Formula & Symmetry & Case & Method & Remark & Result & experimental value \\
\hline
monoclinic CaGeSe2 & Pm & - & r2SCAN+rVV10 & - & magnetization M 0.00 μB per atom & - \\
orthorhombic KNaPdTe2 & Cmc2_1 & gap: own, wavelength: 2000, thickness: 500 & r2SCAN & - & calculated absorption onset relative to the band gap 0.44 eV; calculated Kane energy at the minimum direct band gap 0.76 eV; polarization-dependent absorption edge shift 0.11 eV; linear absorption coefficient at a wavelength of 2000 nm 0.00 per μm; theoretical maximum solar cell efficiency for a film 500 nm thick 19.7 % & - \\
tetragonal BaLiPb3 & I4mm & - & r2SCAN & - & V/N 31.1 Å3/atom & - \\
monoclinic AsIn3Se3 & Cm & - & r2SCAN+rVV10 & - & formation energy from the elements -0.58 eV/atom & - \\
cubic F6InNaRb2 & Fm-3m & - & HSE06 & - & calculated E_g (direct) 7.80 eV & - \\
orthorhombic N2Nd2O2Ti & Cmce & - & r2SCAN & 4f moments left out & magnetization M 0.00 μB per atom & - \\
wurtzite indium arsenide & - & - & r2SCAN with spin-orbit coupling & - & r2SCAN+SOC band gap 0.05 eV & InAs (wurtzite, P63mc): band gap 0.44 eV (nanostructure, 300 K, polarized photocurrent spectroscopy) \\
cubic AlHTi3 & Pm-3m & - & PBEsol with the coupling to phonons & - & γ 17.12 mJ/(mol K²) & - \\
tetragonal Ge2SmTc2 & I4/mmm & - & r2SCAN & 4f moments left out & maximum magnetic moment on an individual atom 1.08 μB; saturation magnetization 0.32 T; modulus of the electron spin polarization P(E_F) 4 %; min(E_non-FM) − E_FM 8.6 meV per magnetic atom & - \\
orthorhombic S3SnZr & Pnma & - & HSE06+D3 & - & formation energy from the elements -1.27 eV/atom & - \\
tetragonal Li2Si2Zr & I4/mmm & - & PBE & - & calculated bandgap 0.00 eV & - \\
tetragonal Be2KP2 & I4/mmm & - & phonons alone in PBEsol, at 300 K & - & 300 K mean free path of conduction electrons 6.6 nm & - \\
triclinic P4RuSi4 & P1 & - & r2SCAN & - & magnetization M 0.00 μB per atom & - \\
Ni3PdBe4 & Im-3m & - & r2SCAN & the magnetic order is undecided & magnetization M 0.05 μB per atom & - \\
orthorhombic Li2O6TeTi & Pnn2 & - & HSE06 & - & calculated bandgap 4.33 eV & band gap 3.67 eV \\
cubic LiPt2Sb & Fm-3m & - & r2SCAN & - & current spin polarisation (positive for majority spin) 0.0 %; minimum directional plasma frequency 6.47 eV; free-carrier plasma frequency along the direction where it is highest 6.47 eV; resistivity scaling figure of merit ρ_0 × λ 9.1 10⁻¹⁶ Ω m²; (ρλ)_min (best transport axis) 9.1 10⁻¹⁶ Ω m²; product of bulk resistivity and mean free path along the least favourable axis 9.1 10⁻¹⁶ Ω m² & - \\